Formula	Symmetry	Case	Method	Remark	Calculated bandgap [eV]	experiment
monoclinic AuCl3	P2_1/c	at a pressure of 0.5 GPa	B1WC	-	2.29	-
monoclinic ClI5K2Na4	C2/m	sheared by +3.6% between the [010] and [001] axes	r2SCAN	doubtful: the differences between the cells may be largely numerical noise or rounding	4.20	-
orthorhombic Ag3Co3Mo2	Amm2	[010] axis strained by +3%, remaining dimensions unchanged	r2SCAN	-	0.00	-
tetragonal CoCrMn14	P4/mmm	at a pressure of 16 GPa	r2SCAN	-	0.00	-
hexagonal InPdSr	P-62m	-	PBEsol	-	0.00	-
monoclinic Mo3Ti4	C2/m	-	HSE06	-	0.00	-
trigonal Cl6W	P-31m	-	LDA	-	1.60	-
monoclinic Ge4Se3Te	Pm	uniaxial [010] strain of +1.6%	evGW@r²SCAN	-	1.03	-
Ta2O5	C2/m	-	rVV10	doubtful	2.30	Ta2O5 (phase not stated): band gap 4.0 eV (approximate)
C5FeTe5	C2/c	on the lattice of C5FeSe5	HSE06	-	0.00	-
monoclinic CCuNO	P2_1/m	biaxial ε∥ = -1.5%, (001) plane	TASK	-	3.77	-
C6H16Al2Cl4N2	P-1	-0.5% uniaxial strain along [010]	HSE06+D3	-	7.00	-
orthorhombic AlAs2Ga2P	Imm2	biaxial ε∥ = -1%, (010) plane	HSE06@PBE	-	1.93	-
orthorhombic AlAuSr	Pnma	-	PBEsol	-	0.00	-
trigonal Ag2BaMgO8V2	P-3	uniaxial [0001] strain of +1.6%	r2SCAN	-	3.17	-
orthorhombic Ag4Co	Ibam	[100] axis strained by +1.5%, remaining dimensions unchanged	r2SCAN	-	0.00	-
trigonal Mn6O	P-31m	uniaxial [11-20] strain of -0.75%	LDA	-	0.00	-
triclinic C10H18Br2N4S2Sn	P-1	[010] axis strained by +2.4%, remaining dimensions unchanged	r²SCAN+rVV10	doubtful: the cells may differ in a second way, such as a distortion that only some of them made, so their differences needn't come from the stated change	3.82	-
wolframite-type MnMoO4	-	biaxial ε∥ = -1.5%, (001) plane	LC-ωPBE	-	6.38	-
triclinic As4O7Te	P-1	-	mTASK	-	2.59	-
PdF2-type F2Ni	Pa-3	-	PBEsol	-	0.78	F2Ni (P42/mnm): band gap 9.0 eV
tetragonal CuIn2NaSe4	I-42m	-	HSE06	-	1.08	-
monoclinic In2KO2Tl	Cm	lattice parameters set to CsKIn2O2 values	PBEsol	-	0.00	-
trigonal CTaTe2V	P3m1	-	HSE06+D3(BJ)	-	0.00	-
LiCd2InSe4	I-42m	-3% biaxial strain in the (001) plane	vdW-DF	-	1.30	-
orthorhombic Cu3O5Sr2	Cmmm	uniaxial [100] strain of +1.6%	HSE06	-	0.00	-
tetragonal CdMnO3	I4/mcm	-	PBEsol	not the ground state	0.00	-
monoclinic Ge2HfO6Zr	Pm	-	HSE06	-	4.68	-
L10 MnPt	-	uniaxial [100] strain of +0.75%	HSE06	-	0.00	unstrained MnPt (P4/mmm): band gap 0 eV (metallic, no gap)
HfTiFe3Sb2	R3m	-	HSE06	-	1.73	-
orthorhombic Al3InP4	Amm2	biaxial ε∥ = +1%, (100) plane	r²SCAN0	-	2.85	-
Pb2Sn2S3Te	Pmm2	-1.2% uniaxial strain along [100]	LDA	-	0.00	-